With DFT-PBEsol, we obtain for MgCdCu4Si2Se8 [Pm, #6] (under biaxial strain of +2% in the (001) plane, other dimensions fixed) a me* of 0.08 m_e.

With DFT-PBE, we obtain for zinc blende BP (-3% biaxial strain parallel to (111)) a strain energy of 31.14 meV atom⁻¹ and a mean in-plane stress σ∥ (positive = tensile) of -15.03 GPa.

With DFT-PBE, we obtain for InP [P63/mmc, #194] an E_form of 0.06 eV/atom. In the lab, InP (F-43m) shows a formation enthalpy of -22.3 kcal/mol, or -0.484 eV/atom (298 K).

With DFT-PBEsol, we obtain for ZrWC2 [P-6m2, #187] (+1.2% biaxial strain parallel to (0001)) a strain perpendicular to the (0001) plane of -0.403 %.

Calculations on CuIn2Al3O8 [Cm, #8] (+1.6% biaxial strain parallel to (001)) with DFT (r2SCAN) yield a largest on-site spin moment of 0.085 μB.

Calculations on BaSrZr2O6 [P4/mmm, #123] with WC yield a theoretical lowest direct band-gap energy E_dir of 3.469 eV.

With DFT (r2SCAN), we obtain for Fe2C [Pnnm] (+3% biaxial strain in the (100) plane) a density of states within about 0.2 eV of the Fermi energy of 0.555 states/eV per atom, a degree of spin polarisation around EF of -69.19 % and a largest on-site spin moment of 2.054 μB.

Calculations on CuNbO3 [R3c, #161] with MACE-MPA-0+D3(BJ) (machine-learned potential) yield a ΔE relative to R-3c of -0.45 meV atom⁻¹.

Calculations on LuNbO4 [P-4m2] with HSE03 yield a theoretical band gap of 2.72 eV.

Calculations on MgZnNI [R3m, #160] with DFT-PBEsol (remark: doubtful: it includes the strain energy of another functional's geometry) yield an E_form of -0.37 eV/atom.

With DFT-PBE, we obtain for AsNi2SbO6 [R3m] (on the lattice of AsMn2SbO6) (remark: doubtful) a density of states within about 0.2 eV of the Fermi energy of 0.222 states/eV per atom, a degree of spin polarisation around EF of -72.02 % and a largest on-site spin moment of 1.393 μB.

Calculations on NaCdC12 [P6/mmm, #191] with PET-OMAD-S (machine-learned potential) yield an atomic volume of 13.4 A^3/atom.

Calculations on L12 Ni3Fe with LDA (VWN) yield a net magnetization of 1.17 Bohr magnetons per atom. Experiment gives Ni3Fe (Pm-3m) a saturation moment per atom of 1.2 μB (Cu3Au type, ordered, approximate).

Calculations on Mo3PdPt2Si3 [P3m1] with PET-OMat-S (machine-learned potential) yield a softest optical mode frequency at q = 0 (negative if unstable) of 26.95 cm^-1.

Calculations on cubic SrRuO3 [Pm-3m, #221] with DFT (r2SCAN) yield a density of states within about 0.2 eV of the Fermi energy of 0.235 states/eV per atom, a degree of spin polarisation around EF of -59.94 % and a largest on-site spin moment of 1.618 μB. Measurements on SrRuO3 (perovskite, Pnma) find an ordered moment of 1.4 μB (for Ru, neutron diffraction).

With DFT-PBEsol, we obtain for HfTi3O8 [C222, #21] (-2% biaxial strain parallel to (001)) a me* of 0.63 m_e.

With DFT-PBE, we obtain for Zn3Cd [I4/mmm, #139] an atomic volume of 17.3 A^3/atom.

With DFT-PBE, we obtain for B1 AgBr an ε(0) of 16.8. Experiment gives it a static permittivity of 12.5 (295 K).

Calculations on Co5AgCu2 [Pm, #6] (+0.8% biaxial strain parallel to (100)) with MACE-MPA-0 (machine-learned potential) yield an atomic volume of 12.2 A^3/atom.

Calculations on a 2D slab of WO2 with r²SCAN+SOC yield a mean in-plane stiffness (2D Young's modulus) of 251.0 N/m.

With DFT-PBEsol, we obtain for Lu2O3 [R-3c] an ε(0) of 15.1. Experiment gives Lu2O3 (Ia-3) a static permittivity of 12.5 (polycrystal, 298 K).

With DFT-PBEsol, we obtain for AsTe [Fm-3m, #225] (-0.5% biaxial strain parallel to (111)) (remark: doubtful) a density of states within about 0.2 eV of the Fermi energy of 0.535 states/eV per atom and an average vF of 14.81 10⁵ m/s.

With DFT-PBE, we obtain for SrNiCd [Pnma, #62] an atomic volume of 23.5 A^3/atom.

With DFT-PBEsol, we obtain for Sn3GeO8 [Pmmm, #47] (remark: doubtful: it includes the strain energy of another functional's geometry) an energy per atom referenced to the Immm atomic arrangement of 18.60 meV atom⁻¹.